Measurements on NdSF (P4/nmm) find a density of 6.06 g/cm³ (tetragonal PbFCl type, X-ray density) and a = 3.93 Å (PbFCl type, X-ray powder diffraction). According to GGA-PBEsol, PbFCl-type NdSF has a mass per unit volume of 6.302 g cm⁻³, an average nearest-neighbour interatomic distance of 2.609 Å, a length of lattice vector a of 3.891 Å, a lattice parameter c of 6.799 Å and an average distance from S to its 13 nearest neighbors of 3.100 Å.
At the GGA-PBEsol level, MnPd2Pt2Ni3 (space group I4mm) (1 + 1 superlattice) shows a mass per unit volume of 13.32 g cm⁻³, an average nearest-neighbour interatomic distance of 2.601 Å, a length of lattice vector a of 3.790 Å, a lattice parameter c of 14.48 Å, an average distance from Pt to its 12 nearest neighbors of 2.641 Å and an average distance from Pd to its 12 nearest neighbors of 2.640 Å.
At the GGA-PBEsol level, Fe3Mn3Ge2 (space group Pmmm) (superlattice period 1 + 1) (remark: doubtful) shows a mass per unit volume of 8.889 g cm⁻³, an average nearest-neighbour interatomic distance of 2.432 Å, a length of lattice vector a of 3.964 Å, a b of 3.977 Å, a lattice parameter c of 5.659 Å and an average distance from Fe to its 8 nearest neighbors of 2.436 Å.
In experiments on CuRbC2 (P4/mmm), a = 4.431, c = 4.934 Å (10 K, time-of-flight neutron powder diffraction). At the r²SCAN level, CuRbC2 (space group P4/mmm) shows a mass per unit volume of 2.883 g cm⁻³, an average nearest-neighbour interatomic distance of 1.893 Å, a length of lattice vector a of 4.503 Å, a lattice parameter c of 4.914 Å and an average distance from Cu to its 2 nearest neighbors of 1.833 Å.
At the r²SCAN level, Pt4Ta2Zr2SiGe3 (space group P1) (superlattice period 2 + 2) shows a mass per unit volume of 13.35 g cm⁻³, an average nearest-neighbour interatomic distance of 2.547 Å, a length of lattice vector a of 6.552 Å, a b of 7.574 Å, a lattice parameter c of 7.873 Å and an average distance from Zr to its 15 nearest neighbors of 3.056 Å.
At the GGA-PBEsol level, Cu4AgCo (space group Amm2) (superlattice period 1 + 1) shows a mass per unit volume of 9.600 g cm⁻³, an average nearest-neighbour interatomic distance of 2.529 Å, a length of lattice vector a of 4.216 Å, a b of 7.717 Å, a lattice parameter c of 4.476 Å and an average distance from Ag to its 12 nearest neighbors of 2.601 Å.
At the GGA-PBEsol level, Fe4MnCoPt4Ni2 (space group P4mm) (2 + 2 superlattice) shows a mass per unit volume of 13.49 g cm⁻³, an average nearest-neighbour interatomic distance of 2.564 Å, a length of lattice vector a of 2.657 Å, a lattice parameter c of 43.05 Å, an average distance from Co to its 12 nearest neighbors of 2.577 Å and an average distance from Mn to its 12 nearest neighbors of 2.617 Å.
In the lab, NbS2 (phase not stated) shows a density of 4.4 g/cm³. At the r2SCAN+D3(BJ) level, NbS2 (space group P63/mmc) shows a mass per unit volume of 4.549 g cm⁻³, an average nearest-neighbour interatomic distance of 2.472 Å, a length of lattice vector a of 3.351 Å, a lattice parameter c of 23.57 Å and an average distance from Nb to its 6 nearest neighbors of 2.472 Å.
At the r²SCAN level, InScN2 (space group P-4m2) (superlattice period 1 + 1) shows a mass per unit volume of 5.172 g cm⁻³, an average nearest-neighbour interatomic distance of 2.123 Å, a length of lattice vector a of 3.515 Å, a lattice parameter c of 4.881 Å, an average distance from In to its 4 nearest neighbors of 2.174 Å and an average distance from Sc to its 4 nearest neighbors of 2.106 Å.
Experimentally, CdCsBr3 (P63/mmc) has a density of 4.77 g/cm³ (hexagonal) and a = 7.681, c = 6.726 Å (hexagonal). At the HSE level, CdCsBr3 (space group P6_3/mmc) shows a mass per unit volume of 4.412 g cm⁻³, an average nearest-neighbour interatomic distance of 3.017 Å, a length of lattice vector a of 7.843 Å, a lattice parameter c of 6.853 Å and an average distance from Cd to its 6 nearest neighbors of 2.791 Å.
According to r²SCAN, InBAl4P2Sb4 (space group Pmm2) (2 + 2 superlattice) has a mass per unit volume of 4.289 g cm⁻³, an average nearest-neighbour interatomic distance of 2.411 Å, a length of lattice vector a of 4.141 Å, a b of 12.40 Å, a lattice parameter c of 11.80 Å and an average distance from In to its 4 nearest neighbors of 2.655 Å.
At the r²SCAN level, Cu4Pd6ZnMg (space group P-3m1) (superlattice period 2 + 2) shows a mass per unit volume of 9.950 g cm⁻³, an average nearest-neighbour interatomic distance of 2.581 Å, a length of lattice vector a of 4.260 Å, a lattice parameter c of 20.87 Å, an average distance from Mg to its 8 nearest neighbors of 2.625 Å and an average distance from Zn to its 8 nearest neighbors of 2.597 Å.
At the HSE level, VSc2PO8 (space group I-4m2) (superlattice period 1 + 1) shows a mass per unit volume of 3.724 g cm⁻³, an average nearest-neighbour interatomic distance of 1.705 Å, a length of lattice vector a of 6.710 Å, a lattice parameter c of 5.939 Å, an average distance from V to its 4 nearest neighbors of 1.688 Å and an average distance from P to its 4 nearest neighbors of 1.537 Å.
According to r²SCAN, CaCdO2 (space group P4/mmm) (1 + 1 superlattice) has a mass per unit volume of 5.735 g cm⁻³, an average nearest-neighbour interatomic distance of 2.369 Å, a length of lattice vector a of 3.358 Å, a lattice parameter c of 4.737 Å, an average distance from Cd to its 6 nearest neighbors of 2.373 Å and an average distance from Ca to its 6 nearest neighbors of 2.373 Å.
At the r²SCAN level, SrNiS3 (space group P63/mmc) shows a mass per unit volume of 3.966 g cm⁻³, an average nearest-neighbour interatomic distance of 2.459 Å, a length of lattice vector a of 6.398 Å, a lattice parameter c of 5.729 Å and an average distance from Sr to its 12 nearest neighbors of 3.326 Å.
At the HSE level, Hg2Cd2Mg2S4TeSe (space group Cm) (superlattice period 2 + 2) shows a mass per unit volume of 5.210 g cm⁻³, an average nearest-neighbour interatomic distance of 2.522 Å, a length of lattice vector a of 7.336 Å, a b of 12.67 Å, a lattice parameter c of 14.08 Å and an angle between the a and c axes of the conventional cell of 100.3 degrees.
In the lab, Pt2Mo (Immm) shows a = 2.765, b = 3.938, c = 8.296 Å (diffraction, on the paper's own axes). According to r²SCAN, Pt2Mo (space group Immm) has a mass per unit volume of 17.76 g cm⁻³, an average nearest-neighbour interatomic distance of 2.731 Å, a length of lattice vector a of 2.760 Å, a b of 3.961 Å, a lattice parameter c of 8.315 Å and an average distance from Mo to its 12 nearest neighbors of 2.773 Å.
At the r²SCAN level, Ba4Sb2Sn2AsP (space group P-1) (superlattice period 2 + 2) shows a mass per unit volume of 4.866 g cm⁻³.
According to HSE, Zn2SeS (space group P-4m2) (2 + 2 superlattice) has a mass per unit volume of 4.665 g cm⁻³, an average nearest-neighbour interatomic distance of 2.399 Å, a length of lattice vector a of 3.936 Å, a lattice parameter c of 11.11 Å, an average distance from S to its 4 nearest neighbors of 2.368 Å and an average distance from Se to its 4 nearest neighbors of 2.451 Å.
At the GGA-PBEsol level, FeNbZr (space group Pmmn) (superlattice period 2 + 2) shows a mass per unit volume of 8.167 g cm⁻³, an average nearest-neighbour interatomic distance of 2.655 Å, a length of lattice vector a of 3.115 Å, a b of 9.921 Å, a lattice parameter c of 6.315 Å and an average distance from Nb to its 14 nearest neighbors of 2.944 Å.
According to r2SCAN+D3(BJ), TaNbS4 (space group P-3m1) (2 + 2 superlattice) has a mass per unit volume of 5.798 g cm⁻³, an average nearest-neighbour interatomic distance of 2.468 Å, a length of lattice vector a of 3.325 Å, a lattice parameter c of 24.05 Å, an average distance from Ta to its 6 nearest neighbors of 2.468 Å and an average distance from Nb to its 6 nearest neighbors of 2.470 Å.
According to GGA-PBEsol, Pb2SeS (space group P4/mmm) (superlattice period 1 + 1) has a mass per unit volume of 8.051 g cm⁻³, an average nearest-neighbour interatomic distance of 3.002 Å, a length of lattice vector a of 4.249 Å, a lattice parameter c of 6.004 Å, an average distance from Se to its 6 nearest neighbors of 3.003 Å and an average distance from S to its 6 nearest neighbors of 3.003 Å.
According to r²SCAN, Ba2CuZn4Ge3 (space group P-4m2) has a mass per unit volume of 6.436 g cm⁻³, an average nearest-neighbour interatomic distance of 2.757 Å, a length of lattice vector a of 4.484 Å, a lattice parameter c of 10.49 Å and an average distance from Ba to its 16 nearest neighbors of 3.440 Å.
According to r²SCAN, AuAgPt6 (space group P4/mmm) (superlattice period 2 + 2) has a mass per unit volume of 19.46 g cm⁻³, an average nearest-neighbour interatomic distance of 2.807 Å, a length of lattice vector a of 3.977 Å, a lattice parameter c of 15.92 Å, an average distance from Ag to its 12 nearest neighbors of 2.808 Å and an average distance from Au to its 12 nearest neighbors of 2.818 Å.